Formula  Space group  Case  Functional  Remark  Result  observed
cubic AgAsCaSr  F-43m  on the lattice of SrCaAgSb  r2SCAN0  -  calculated smallest direct gap 0.772 eV  -
Rb2LiAlF6  P-3m1  -  r2SCAN  -  calculated smallest direct gap 8.145 eV  -
monoclinic Ge3O8Ti  C2/m  -  r2SCANh  -  calculated smallest direct gap 3.412 eV  -
tetragonal Cd2OTe  I-42d  +1.5% biaxial strain in the (001) plane  r2SCAN  doubtful: the gap is so narrow that the bands may be crossed or inverted  calculated smallest direct gap 0.154 eV  -
PdS2Cl6  P-1  at 4 GPa  HSE06+D3  -  calculated smallest direct gap 2.721 eV  -
GeSi9C2  Pmm2  +0.8% uniaxial strain along [100]  MS0  -  calculated smallest direct gap 0.215 eV  -
NaO  P63/mmc  at 4.5 GPa  HSE06  -  calculated smallest direct gap 4.184 eV  -
cubic boron nitride (BN)  F-43m  +0.5% biaxial strain in the (111) plane  GFN1-xTB (tight binding)  -  calculated smallest direct gap 9.733 eV  BN (hexagonal layered, P63/mmc): smallest direct gap 6.36 eV (film, 300 K, photocurrent excitation spectroscopy)
tetragonal BeHg2Se5Zn2  I-4m2  +2.4% uniaxial strain along [100], other dimensions held  rev-vdW-DF2  -  calculated smallest direct gap 0.213 eV  -
Hg4PbSe4Te  Imm2  -  r2SCAN+rVV10  -  calculated smallest direct gap 0.175 eV  -
tetragonal AsBa2F2SbZn2  P4mm  -1.5% uniaxial strain along [100], other dimensions held  PBE0-1/3  -  calculated smallest direct gap 1.667 eV  -
monoclinic KNa2O3PS  Cm  -1% biaxial strain in the (001) plane  r2SCAN+D3(BJ)  -  calculated smallest direct gap 5.021 eV  -
YCuS2  P3m1  on the lattice of YCuSe2  PBEsol  -  calculated smallest direct gap 1.502 eV  -
monoclinic CdLiO2Rb  C2/m  +3% biaxial strain in the (001) plane, other dimensions held  HSE06  -  calculated smallest direct gap 2.552 eV  -
Sr2OI2  Ibam  -1% biaxial strain in the (100) plane  HSE06  -  calculated smallest direct gap 4.458 eV  -
Cu2InGaTe4  I-42m  +1% biaxial strain in the (001) plane  HSE06  -  calculated smallest direct gap 0.751 eV; strain energy per atom 1.198 meV per atom; average in-plane stress (tensile positive) 0.650 GPa  Cu2InGaTe4 (alloy, I-42d): band gap 1.27 eV (film, optical absorption)